compound  symmetry  system  measured  method  remark  result
MgHgZn2Se4  P-4m2  -  -  DFT-r2SCAN  -  heat of formation -0.84 eV/atom
zinc blende cobalt mononitride  -  12 GPa  -  rSCAN  -  V/N 9.0 Å³/atom
cubic strontium dichloride  -  -  volume 28.23 Å³/atom (diffraction)  vdW-DF2  -  V/N 29.8 Å³/atom
ordered Al$_{0.5}$In$_{0.5}$Se$_2$  No. 12  -  -  HSE06+D3(BJ)  -  calculated electronic band gap 1.09 eV
TiNbMoGa  No. 99  -  -  DFT-HSE06  -  heat of formation -0.38 eV/atom
Rb$_2$KZrOF$_5$  No. 107  -  -  SevenNet-l3i5 (machine-learned potential)  -  heat of formation -3.12 eV/atom
WNbFe  No. 74  -  -  DFT-HSE06  doubtful  G$_H$ 78.51 GPa; E$_{VRH}$ 207.7 GPa; VRH Poisson's ratio 0.323; polycrystalline longitudinal sound velocity 5.027 km s⁻¹; speed of sound (shear waves, polycrystal) 2.571 km s⁻¹; Debye temperature (elastic) 343.9 K
CsBa$_2$TaO$_5$  No. 71  -  -  DFT-PBEsol  -  harmonic average of the effective mass of holes over crystal directions 2.162 m0; G$_H$ 39.93 GPa; E$_{VRH}$ 104.3 GPa; VRH Poisson's ratio 0.306; polycrystalline longitudinal sound velocity 4.536 km s⁻¹
ordered In$_{1.5}$Al$_{0.5}$S$_3$  No. 146  -  -  DFT (LDA)  -  V/N 20.2 Å³/atom
AuPd2Zn  P4/mmm  -  -  PET-OMAD-S (machine-learned potential)  -  G$_H$ 54.57 GPa; E$_{VRH}$ 147.7 GPa; second-order elastic constant C$_{11}$ 239.8 GPa; second-order elastic constant C$_{12}$ 103.3 GPa; second-order elastic constant C$_{13}$ 156.0 GPa; second-order elastic constant C$_{33}$ 196.1 GPa
TlGaSSe  No. 186  -  -  r²SCAN+D3(BJ)-ATM  -  CBM effective mass 0.11 m0
Cd$_3$Mn$_2$SeTe$_4$  No. 119  in the Cd$_3$Zn$_2$SeTe$_4$ lattice  -  DFT-r2SCAN  -  maximum local spin moment 4.500 Bohr magnetons
LaZr$_2$Ir$_2$  No. 139  -  -  PET-MAD-S 1.6 (machine-learned potential)  -  second-order elastic constant C$_{44}$ 4.36 GPa; VRH Poisson's ratio 0.422; polycrystalline longitudinal sound velocity 3.687 km s⁻¹; speed of sound (shear waves, polycrystal) 1.357 km s⁻¹; Debye temperature (elastic) 161.8 K
AuInAg$_2$  No. 99  -  -  DFT-PBEsol  -  V/N 18.2 Å³/atom
In2Al4AsP3Sb2  C2  -  -  PET-MAD-S 1.6 (machine-learned potential)  -  heat of formation -0.43 eV/atom
SrNi$_2$In$_3$  No. 191  -  -  WC  -  heat of formation -0.25 eV/atom
Si$_5$CGe$_4$  No. 160  -  -  WC  doubtful: it includes the strain energy of another functional's geometry  heat of formation 0.24 eV/atom
MgSi$_2$O$_5$  No. 63  -  -  SevenNet-l3i5 (machine-learned potential)  -  G$_H$ 81.57 GPa; E$_{VRH}$ 208.9 GPa; VRH Poisson's ratio 0.280; polycrystalline longitudinal sound velocity 8.859 km s⁻¹; speed of sound (shear waves, polycrystal) 4.895 km s⁻¹; Debye temperature (elastic) 759.2 K
BaVNiP$_2$  No. 119  biaxial ε$_∥$ = +1.6%, (110) plane  -  DFT-r2SCAN  -  density of electronic states g(E) within roughly 0.2 eV on either side of the Fermi level 0.349 states/eV per atom; DOS spin polarization near E$_F$ 53.27 %; maximum local spin moment 1.294 Bohr magnetons; E$_{strain}$ 4.759 meV atom⁻¹; mean in-plane stress σ$_∥$ (positive = tensile) 2.362 GPa
Y$_3$LuCo$_4$  No. 8  5 GPa  -  DFT-r2SCAN  -  unit cell dimension a 7.963 Å; cell parameter along the b axis 7.534 Å; lattice parameter c 5.336 Å; crystallographic density D$_x$ 7.575 g/cm^3; mean nearest-neighbour distance 2.509 Å; smallest first-neighbour distance of cobalt 2.192 Å
V2Pd  P4/nmm  at 4 GPa  -  r²SCAN-L  -  density of electronic states g(E) within roughly 0.2 eV on either side of the Fermi level 0.891 states/eV per atom
Mg$_2$Hg$_2$Se$_3$Te  No. 156  biaxial ε$_∥$ = +1%, (0001) plane  -  SevenNet-l3i5+D3(BJ) (machine-learned potential)  -  E$_{strain}$ 1.278 meV atom⁻¹; mean in-plane stress σ$_∥$ (positive = tensile) 0.692 GPa
Sr$_2$Au$_2$SSeF$_2$  No. 99  -  -  AM05  -  harmonic average of the effective mass of holes over crystal directions 0.435 m0
CH$_4$ (methane)  No. 217  2 GPa  -  rVV10  doubtful: the pseudopotential, basis or grid may have caused an error  frequency of the lowest Γ-point optical mode (negative values denote imaginary frequencies) 242.2 cm^-1
CoNiAg  No. 107  -  -  DFT-HSE06  doubtful: the cell isn't fully relaxed  calculated electronic band gap 0.00 eV
NiSnF$_6$  No. 148  uniaxial [0001] strain of -3%, laterally clamped  -  DFT-PBEsol  without LO-TO splitting  highest-frequency Γ mode without LO–TO splitting 581 cm^-1
β-gallium sesquiselenide  -  +4.5% biaxial strain parallel to (010), zero out-of-plane strain  unstrained Ga2Se3 (β, Cc): band gap 2.04 eV (77 K, indirect, electroabsorption)  DD-RSH-CAM  -  calculated electronic band gap 2.20 eV
Be$_4$HgS$_5$  No. 160  -  -  DFT-PBEsol  -  CBM effective mass 0.46 m0
SrCO$_3$ (strontium carbonate)  No. 160  -  SrCO3 (Pnma): formation enthalpy -1218.4 kJ/mol, or -2.5255 eV/atom (298 K)  SCAN  -  heat of formation -2.49 eV/atom
Ni$_2$PdSn  No. 123  -  -  SOGGA11  -  density of electronic states g(E) within roughly 0.4 eV on either side of the Fermi level 0.956 states/eV per atom
CuCNTe  No. 186  -  -  DFT-PBEsol  -  static dielectric constant ε$_0$ 6.0
VZn3  Fmmm  -  -  AM05  -  density of electronic states g(E) within roughly 0.4 eV on either side of the Fermi level 0.742 states/eV per atom; DOS spin polarization near E$_F$ 56.77 %; maximum local spin moment 1.939 Bohr magnetons